Simulation summary

Q: What does GGA-PBE give for tetragonal ordered Ba0.5Sr0.5RuO3 (P4/mmm, No. 123) (under biaxial strain of -3% in the (001) plane) (remark: doubtful)?
A: The spin polarisation near the Fermi level is 9.63 % and the largest local magnetic moment (spin contribution) is 0.893 μ_B.

Task: estimate the r²SCAN result for orthorhombic tridymite (SiO2) (C2221) (remark: doubtful).
Answer: directional harmonic mean hole mass ⟨1/m_h*⟩⁻¹ 2.408 m_0

Task: estimate the GGA-PBE result for monoclinic ordered Ga0.8Al0.2P0.2Sb0.8 (Cm, No. 8).
Answer: lattice parameter a 14.23 Å, b-axis length 4.301 Å, lattice parameter c 10.53 Å, D_calc 4.881 g cm⁻³, mean nearest-neighbor separation 2.574 Å and conventional unit-cell parameter β 119.5 deg

Task: estimate the GGA-PBEsol result for WS3 (P6/mmm).
Answer: cell volume per atom 27.3 Å³ per atom

Q: What does Stillinger-Weber (force field) give for orthorhombic Zn3SeTe2 (Imm2, No. 44)?
A: The VRH shear modulus G is 28.24 GPa, the Hill Young's modulus E_H is 74.55 GPa, the Voigt-Reuss-Hill Poisson ratio ν_VRH is 0.320, the polycrystalline P-wave velocity is 4.385 km/s, the v_t (polycrystal) is 2.256 km/s and the θ_D from the mean sound velocity is 252.4 K.

Q: What does GGA-PBEsol give for BaSe3 (P-421m)?
A: The lowest optical-branch frequency at the BZ center (negative for an imaginary mode) is 59.13 cm^-1.

Q: What does GGA-PBE give for Ni2AgSn (Fm-3m)?
A: The single-crystal elastic constant C44 is 68.03 GPa and the Voigt-Reuss-Hill Poisson ratio ν_VRH is 0.396.

Task: estimate the GLLB-SC result for double perovskite Ba2MgWO6.
Answer: calculated minimum direct band gap 5.111 eV

Q: What does GGA-PBEsol give for trigonal GaBN2 (P3m1, No. 156)?
A: The D_calc is 5.269 g cm⁻³, the mean nearest-neighbor separation is 1.651 Å, the lattice parameter a is 2.873 Å, the lattice parameter c is 4.784 Å and the mean bond length between the B site and its 4 nearest neighbours is 1.681 Å.

Task: estimate the GGA-PBE result for rhombohedral Sc4In2AlN7 (R3m, No. 160) (+1.5% uniaxial deformation along [0001], cell otherwise fixed).
Answer: E_strain 2.975 meV/atom and uniaxial stress (tension positive) 5.770 GPa

Q: What does rev-vdW-DF2 give for monoclinic ordered In0.875Ga0.125Te0.5Se0.5 (Pm, No. 6) (uniaxial [100] strain of -2%) (remark: doubtful: the gap is so narrow that the bands may be crossed or inverted)?
A: The calculated electronic band gap is 0.05 eV.

Q: What does SevenNet-0 (machine-learned potential) give for tetragonal Ba2NbSnO6 (P4/mmm, No. 123)?
A: The compression modulus is 116 GPa.

Q: What does GGA-PBEsol give for SiC7 (P-43m) (+2% biaxial strain in the (001) plane) (remark: without LO-TO splitting)?
A: The ω_max(Γ) is 1192 cm^-1.

Task: estimate the GGA-PBE result for monoclinic GeSiN2O (Cm, No. 8) (under biaxial strain of -0.5% in the (001) plane).
Answer: maximum first-shell bond length around nitrogen 1.858 Å and ε_zz (z normal to the (001) plane) 0.295 %

Task: estimate the r2SCAN+D3(BJ) result for antifluorite Mg2Pb (uniaxial [110] strain of -2%).
Answer: near-Fermi-level density of states (DOS, window half-width ≈ 0.2 eV) 0.040 states/eV per atom, E_strain 2.699 meV/atom and uniaxial stress (tension positive) -1.616 GPa

Task: estimate the GGA-PBE result for tetragonal ordered Li3SeCl0.5I0.5 (P4/mmm, No. 123).
Answer: heat of formation -1.24 eV per atom

Task: estimate the GGA-PBE result for orthorhombic ordered Cu3Sn0.5Si0.25Ge0.25 (Fmm2, No. 42) (under biaxial strain of -3% in the (010) plane).
Answer: near-Fermi-level density of states (DOS, window half-width ≈ 0.4 eV) 0.255 states/eV per atom and average in-plane stress (tensile positive) -3.904 GPa

Task: estimate the GGA-PBEsol result for a free-standing 2D crystal of ordered Hf0.5Zr0.5O2 (uniaxially strained in-plane by -1%, normal to a shortest lattice vector).
Answer: valence band maximum below the vacuum level 7.93 eV

Task: estimate the SevenNet-l3i5 (machine-learned potential) result for orthorhombic perovskite SrRuO3 (uniaxial [001] strain of -3%).
Answer: cell volume per atom 12.5 Å³ per atom
Measurements on unstrained SrRuO3 (Pnma) find a volume of 12.08 Å³/atom (diffraction).

Q: What does HSE give for orthorhombic TlI (Cmcm, No. 63)?
A: The calculated electronic band gap is 2.49 eV.
When TlI (Cmcm) is measured, the band gap is 2.8 eV.

Q: What does GLLB-SC give for Cs2AgInCl6 double perovskite (Fm-3m)?
A: The calculated minimum direct band gap is 2.303 eV.

Task: estimate the GFN1-xTB (tight binding) result for hexagonal ordered Mo0.5W0.5S2 (P-6m2, No. 187) (under biaxial strain of -2% in the (0001) plane) (remark: doubtful: it relaxed to a cell whose proportions differ from the given one's by over 8%; without LO-TO splitting).
Answer: ω_max(Γ) 458 cm^-1

Q: What does MACE-MPA-0 (machine-learned potential) give for tetragonal Pb2CuCdO4 (P4/mmm, No. 123) (pressure: 1.5 GPa)?
A: The cell volume per atom is 16.7 Å³ per atom.

Task: estimate the GGA-PBE result for SrHfO3 (Cmcm) (+1% uniaxial strain along [100]).
Answer: lattice parameter a 8.260 Å, b-axis length 8.249 Å, lattice parameter c 8.212 Å, D_calc 7.457 g cm⁻³, mean nearest-neighbor separation 2.198 Å and min. O–1NN distance 2.081 Å
When unstrained SrHfO3 (perovskite) is measured, the density is 7.74 g/cm³ (from unit-cell volume).

Q: What does MACE-MPA-0 (machine-learned potential) give for WCoCuAl (Pmm2) (remark: doubtful: it relaxed to a cell whose proportions differ from the given one's by over 8%; without LO-TO splitting)?
A: The ω_max(Γ) is 305 cm^-1.

Q: What does SCAN give for Ga4Se3S (P3m1)?
A: The calculated minimum direct band gap is 1.366 eV.

Task: estimate the MACE-MPA-0 (machine-learned potential) result for orthorhombic Pb3Si5 (Pmm2, No. 25) (uniaxial [100] strain of -1%) (remark: doubtful: it relaxed to a cell whose proportions differ from the given one's by over 8%).
Answer: E_strain 0.344 meV/atom and uniaxial stress (tension positive) -0.407 GPa

Task: estimate the r²SCAN result for tetragonal Th3Ge2 (P4/mbm, No. 127) (under biaxial strain of -0.75% in the (001) plane).
Answer: ε_zz (z normal to the (001) plane) 0.679 %

Task: estimate the GGA-PBE result for orthorhombic MgCoAu (Amm2, No. 38) (pressure: 10 GPa).
Answer: lattice parameter a 4.249 Å, b-axis length 8.344 Å, lattice parameter c 4.893 Å, D_calc 10.73 g cm⁻³, mean nearest-neighbor separation 2.561 Å and min. Mg–1NN distance 2.612 Å

Task: estimate the GGA-PBEsol result for HfSiC2 (P3m1).
Answer: directional harmonic mean hole mass ⟨1/m_h*⟩⁻¹ 1.046 m_0

Q: What does GGA-PBE give for AuBe5-type ZrNi5 (F-43m, No. 216) (remark: doubtful)?
A: The net magnetization is 0.10 μ_B/atom.

Q: What does EAM (force field) give for tetragonal Fe4Co3Ni (P4/mmm, No. 123) (remark: without LO-TO splitting)?
A: The ω_max(Γ) is 318 cm^-1.